Compound  Symmetry  System  Theory  Remark  Result  experimental value
rhombohedral MgCdZn₃S₅(112̄0) surface  R3m  7.8-Å-thick slab  PET-OMat-S (machine-learned potential)  -  surface energy 0.37 J m⁻²  -
cubic CsTlSnCl₆  F4̄3m  -  r²SCAN+rVV10  doubtful  hole conductivity effective mass (directional harmonic mean) 1.572 mₑ  -
WMoGeSi3  P4mm  -  DFT-PBEsol  -  lattice constant a 3.225 Å; c-axis lattice parameter 7.924 Å  -
InGaAsSb  Pmm2  -  DFT-PBE  -  theoretical energy of the lowest unoccupied state relative to the highest occupied state 0.000 eV  -
AlAs  -  -  PW91  -  volume 23.9 Å³/atom  volume = 22.67 Å³/atom (diffraction)
monoclinic AlGaO₃(100) surface  C2/m  5.9-Å-thick slab  HSE06@PBE  -  theoretical energy gap 5.01 eV  AlGaO3 (alloy, R-3c): band gap = 6.45 eV (film, XPS energy-loss onset)
Bi2Sb2TeSe5  Pm  -  PBE+D3(BJ)  -  E_form -0.31 eV per atom  -
trigonal Ge₃SSeTe(112̄0) surface  P3m1  7.9-Å-thick slab  hybrid DFT (HSE06)  doubtful: the cells may differ in a second way, such as a distortion that only some of them made, so their differences needn't come from the stated change  theoretical energy gap 1.14 eV  -